Simulation summary

[WC] Cd2ZnTe3 in P3m1, trigonal: theoretical bandgap energy = 0.6 eV
[revTPSS] Sc4AsN3 in Pm-3m, cubic (remark: doubtful: it includes the strain energy of another functional's geometry): heat of formation = -1.4 eV per atom
[GW (G0W0@r²SCAN)] Ti4Ni4In2BiSb in I-4, tetragonal, -1.5% (001) biaxial strain: theoretical bandgap energy = 0.7 eV
[HSE] ordered Cd0.75Zn0.25S0.75Te0.25 in P3m1, trigonal, +1.5% (0001) biaxial strain: theoretical bandgap energy = 0.7 eV
[SevenNet-0 (machine-learned potential)] FeNiAs in P-62m, hexagonal (remark: not the ground state): G_H = 16.19 GPa, E_VRH = 46.34 GPa, elastic stiffness c11 = 163.5 GPa, elastic stiffness c12 = 120.2 GPa, elastic stiffness c13 = 85.31 GPa, elastic stiffness c33 = 128.6 GPa
[DD-RSH-CAM] ordered Hf0.5Zr1.5N2Se in Cm, monoclinic: theoretical bandgap energy = 1.2 eV
[GGA-PBEsol] Ca2AlTaO6 in R-3, rhombohedral: atomic volume = 11 Å³/atom
[GGA-PBEsol] TaV3Pt4 in I4/mmm, tetragonal: bulk elastic modulus = 270 GPa
[PET-MAD-S 1.6 (machine-learned potential)] rock-salt GaN, uniaxial [001] strain of +1%: total energy per atom referenced to zero strain = 0.630 meV per atom, uniaxial tensile stress (negative in compression) = 2.143 GPa
[MACE-MPA-0 (machine-learned potential)] half-Heusler ScPtSb: atomic volume = 22 Å³/atom
[HSE] Sc3Zr in P-6m2, hexagonal: theoretical bandgap energy = 0.0 eV
[HSE] P2O2Se in I4/mmm, tetragonal (remark: without LO-TO splitting): highest phonon wavenumber at q = 0 (without LO–TO splitting) = 507 cm⁻¹
[r²SCAN] ordered InP0.5Sb0.5 in Cm, monoclinic: density = 5.268 g cm⁻³, nearest-neighbor distance averaged over all atoms = 2.630 Å, a-axis length = 14.57 Å, unit-cell parameter b = 4.403 Å, unit-cell edge length c = 7.636 Å, interaxial angle β in the conventional cell = 100.1 °
[PBE0-1/3+SOC] RbBrF2 in P63/mmc, hexagonal: theoretical direct gap E_g,dir = 6.083 eV
[optPBE-vdW] AlSCl in P3m1, trigonal: atomic volume = 24 Å³/atom
[MACE-MPA-0 (machine-learned potential)] Y7ScO4 in C2, monoclinic: atomic volume = 20 Å³/atom
[PET-OMat-S (machine-learned potential)] wurtzite CdS in P63mc, hexagonal, uniaxial [1-100] strain of +1.5%: atomic volume = 26 Å³/atom [lab value: unstrained CdS (P63mc): volume = 25.12 Å³/atom (diffraction)]
[AM05] Au2ZnSnSTe3 in Cm, monoclinic (remark: doubtful: it includes the strain energy of another functional's geometry): heat of formation = -0.1 eV per atom
[HSE] Sn7S5Se2 in R-3m: atomic volume = 25 Å³/atom
[r²SCAN] CuSiNS in P63mc, hexagonal: theoretical bandgap energy = 0.0 eV
[GGA-PBEsol] Y3PdAg2 in P4/mmm, tetragonal: electronic DOS in a window of about ±0.2 eV centered on the Fermi energy = 0.720 states/eV per atom
[GGA-PBEsol] Zn2PbSiN4 in Pm: heat of formation = -0.1 eV per atom
[HSE12] W2GaC in P63/mmc, hexagonal, P = 1.5 GPa: atomic volume = 13 Å³/atom
[GGA-PBEsol] AgAlTe2 in P-4m2, tetragonal: elastic stiffness c13 = 43.62 GPa, elastic stiffness c33 = 68.29 GPa, elastic stiffness c44 = 21.43 GPa, Hill-averaged Poisson ratio = 0.355, isotropic aggregate V_P = 3.664 km/s, shear sound speed (polycrystalline) = 1.738 km/s